{"formula": "SrCoOS", "sg": "Pmmm", "case": "at a pressure of 6 GPa", "xc": "DFT (PBE)", "first-shell S bond distance (max.) [Å]": 2.195, "volume change [%]": -7.857}
{"formula": "CuInBr4", "sg": "C2/m", "xc": "DFT-LDA", "remark": "doubtful", "hole conductivity effective mass (directional harmonic mean) [m₀]": 1.504}
{"formula": "B2O3", "sg": "R-3c", "xc": "r²SCAN+rVV10", "min. optical phonon freq. at Γ (imag. as negative) [1/cm]": 42.85}
{"formula": "CdHg5S6", "sg": "C2", "xc": "PET-OMat-S (machine-learned potential)", "remark": "without LO-TO splitting", "highest Γ-point phonon frequency [1/cm]": 339}
{"formula": "Na2CaNI", "sg": "P4/mmm", "case": "uniaxial strain ε = +3% along [100]", "xc": "PBE0+D4", "remark": "doubtful: it includes the strain energy of another functional's geometry", "energy difference ΔE with respect to the unstrained lattice [meV/atom]": 7.266}
{"formula": "ordered Sn0.5Ge0.5O", "sg": "Cm", "xc": "DFT-LDA", "hole conductivity effective mass (directional harmonic mean) [m₀]": 1.046}
{"formula": "ScYN2", "sg": "P3m1", "xc": "LDA (VWN)", "calculated bandgap [eV]": 1.17}
{"formula": "M'-type YTaO4", "case": "uniaxial strain ε = +2% along [010]", "xc": "DFT (PBEsol)", "remark": "doubtful", "hole conductivity effective mass (directional harmonic mean) [m₀]": 2.507}
{"formula": "ZrNbN2", "sg": "Imma", "xc": "SCAN", "N(E) within ~0.4 eV of E_F [states/eV per atom]": 0.385}
{"formula": "SnSSe", "sg": "C2/m", "case": "uniaxial strain ε = -0.75% along [010]", "xc": "PBE+D3(BJ)", "energy difference ΔE with respect to the unstrained lattice [meV/atom]": 0.436, "longitudinal stress in uniaxial tension (+) or compression (−) [GPa]": -0.762}
{"formula": "ordered Sn0.5Ge0.5", "sg": "I-4m2", "case": "uniaxial strain ε = +2% along [110]", "xc": "DFT (PBEsol)", "cell length a [Å]": 5.503, "lattice constant c [Å]": 3.012, "density [g/cc]": 6.970, "average distance from each atom to its closest neighbor [Å]": 2.853, "shortest center-to-vertex distance in the Ge coordination polyhedron [Å]": 2.853, "first-shell Ge bond distance (max.) [Å]": 3.012}
{"formula": "In2GaAs3", "sg": "P3m1", "case": "with the lattice vectors of In2GaSb3", "xc": "DFT (PBE)", "C44 [GPa]": 18.57, "Voigt-Reuss-Hill Poisson ratio ν_VRH": 0.030, "longitudinal sound speed in the polycrystalline material [km/s]": 3.086, "polycrystalline shear wave velocity [km/s]": 2.148, "Debye temperature from elastic constants [K]": 213.7}
{"formula": "TiPtSi", "sg": "F-43m", "xc": "GW (G0W0@PBE)", "calculated minimum direct energy gap [eV]": 2.390}
{"formula": "ThGa2", "sg": "I41/amd", "case": "-0.8% isotropic strain within the (001) plane", "xc": "DFT (PBEsol)", "energy difference ΔE with respect to the unstrained lattice [meV/atom]": 1.709, "mean in-plane stress (negative in compression) [GPa]": -1.676}
{"formula": "Mn2PtPd5", "sg": "P4/mmm", "xc": "rSCAN", "magnetic moment per atom [μ_B/atom]": 1.23}
{"formula": "C15 ScAl2", "xc": "DFT (r2SCAN)", "cell volume per atom [A^3/atom]": 18.0}
{"formula": "PVSe4", "sg": "P-6m2", "xc": "optB88-vdW", "magnetic moment per atom [μ_B/atom]": 0.16}
{"formula": "Li8PbO6", "sg": "R-3", "case": "at a pressure of 2.5 GPa", "xc": "LAK", "effective mass of electrons [m₀]": 0.78}
{"formula": "Zn4GeSiO8", "sg": "I-4", "case": "uniaxial strain ε = +1.5% along [100]", "xc": "DFT (PBEsol)", "energy difference ΔE with respect to the unstrained lattice [meV/atom]": 0.510, "longitudinal stress in uniaxial tension (+) or compression (−) [GPa]": 1.015}
{"formula": "Ca8Sb4OH2", "sg": "I4/mmm", "xc": "vdW-DF", "effective mass of electrons [m₀]": 0.77}
{"formula": "Ca2PbSnF8", "sg": "P4mm", "xc": "DFT-LDA", "calculated bandgap [eV]": 3.27}
{"formula": "In2GaSb3", "sg": "P3m1", "xc": "DFT-LDA", "remark": "doubtful: it includes the strain energy of another functional's geometry", "enthalpy of formation [eV atom⁻¹]": -0.07}
{"formula": "rock-salt SrSe", "xc": "DFT (r2SCAN)", "cell volume per atom [A^3/atom]": 30.9, "lab value": "volume 30.23 Å³/atom (diffraction)"}
{"formula": "Y3ScCu4", "sg": "Im-3m", "case": "(111) in-plane biaxial strain of +1%, no out-of-plane cell relaxation", "xc": "DFT (PBEsol)", "N(E) within ~0.2 eV of E_F [states/eV per atom]": 0.646, "energy difference ΔE with respect to the unstrained lattice [meV/atom]": 2.085, "mean in-plane stress (negative in compression) [GPa]": 1.822}
{"formula": "TiNb", "sg": "R-3m", "xc": "DFT-LDA", "remark": "doubtful: it includes the strain energy of another functional's geometry", "enthalpy of formation [eV atom⁻¹]": 0.21}
{"formula": "ZnWO4", "case": "2D slab, ε_biax = +1% in plane", "xc": "hybrid DFT (HSE06)", "ionization potential (IP) [eV]": 8.78}
{"formula": "NbS2", "case": "2D slab, uniaxially strained in-plane by -1.5%, normal to a shortest lattice vector", "xc": "PET-OMAD-S (machine-learned potential)", "energy difference ΔE with respect to the unstrained lattice [meV/atom]": 1.547, "σ_2D (uniaxial, tensile positive) [N/m]": -1.096}
{"formula": "ordered Mg0.5Zn0.5", "sg": "P63/mmc", "case": "uniaxial strain ε = -1.2% along [0001]", "xc": "MACE-MPA-0 (machine-learned potential)", "cell volume per atom [A^3/atom]": 18.1}
{"formula": "W2Mo", "sg": "Fmmm", "case": "uniaxial strain ε = +1.5% along [100]", "xc": "EAM (force field)", "energy difference ΔE with respect to the unstrained lattice [meV/atom]": 4.240, "longitudinal stress in uniaxial tension (+) or compression (−) [GPa]": 5.668}
{"formula": "Pt3SeS5", "sg": "P3m1", "case": "+3% isotropic strain within the (0001) plane", "xc": "DFT (PBE)", "calculated bandgap [eV]": 0.00}
{"formula": "Sn3HfO8", "sg": "Cmmm", "xc": "SevenNet-0 (machine-learned potential)", "remark": "without LO-TO splitting", "highest Γ-point phonon frequency [1/cm]": 715}
{"formula": "SnSiGe2", "sg": "P-4m2", "case": "-1% biaxial strain in the (001) plane", "xc": "RPBE", "cell volume per atom [A^3/atom]": 26.2}